formula & space group & system & method & volume [A^3/atom] & measured \\
\hline
Ge2CN4 & Aea2 & - & MS0 & 14.4 & - \\
GaZnZrCa & F$\bar{4}$3m, No. 216 & - & MACE-MPA-0 (machine-learned potential) & 20.5 & - \\
Ga4P2AsSb & P3m1 & +1% uniaxial strain along [1-100] & PET-OMat-S (machine-learned potential) & 23.9 & - \\
ZnNaSeH & R$\bar{3}$m, No. 166 & -0.75% biaxial strain in the (11-20) plane & PET-OMAD-S (machine-learned potential) & 17.9 & - \\
SnAu$_2$MgSSe$_3$ & Cm, No. 8 & - & optB88-vdW & 26.4 & - \\
AgNiBa$_2$As$_2$ & P$\bar{6}$m2, No. 187 & - & PET-OMat-S (machine-learned potential) & 26.7 & - \\
Al$_2$InBN$_4$ & P$\bar{4}$2m, No. 111 & +1% biaxial strain in the (001) plane & CHGNet 0.3.0 (machine-learned potential) & 10.5 & - \\
AuSr$_2$Sb & Fm$\bar{3}$m, No. 225 & - & DFT (LDA) & 28.1 & - \\
IrCdF$_6$ & R$\bar{3}$, No. 148 & - & DFT (LDA) & 12.0 & - \\
NaCl2F & P4/mmm & - & PET-MAD-S 1.6+D3(BJ) (machine-learned potential) & 19.7 & - \\
3R-TaSe2 & R3m & at 4 GPa & rVV10 & 21.3 & TaSe2 (P63/mmc) at ambient pressure: volume 21.75 Å³/atom (diffraction) \\
Cu$_2$Sc$_3$ & I4/mmm, No. 139 & at 4 GPa & SOGGA11 & 19.2 & - \\
Co$_2$Ru$_2$YLaB$_4$ & C222, No. 21 & +0.75% uniaxial strain along [100] & BEEF-vdW & 14.1 & - \\
PtMn$_3$As & P$\bar{4}$m2, No. 115 & - & hybrid DFT (HSE06) & 21.0 & - \\
Be$_5$MgS$_2$Te$_4$ & P3m1, No. 156 & +1.5% uniaxial strain along [0001] & CHGNet 0.3.0+D3(BJ) (machine-learned potential) & 20.5 & - \\
RbScGeCl6 & P312 & -0.75% biaxial strain in the (10-10) plane & r2SCAN+rVV10 & 30.2 & - \\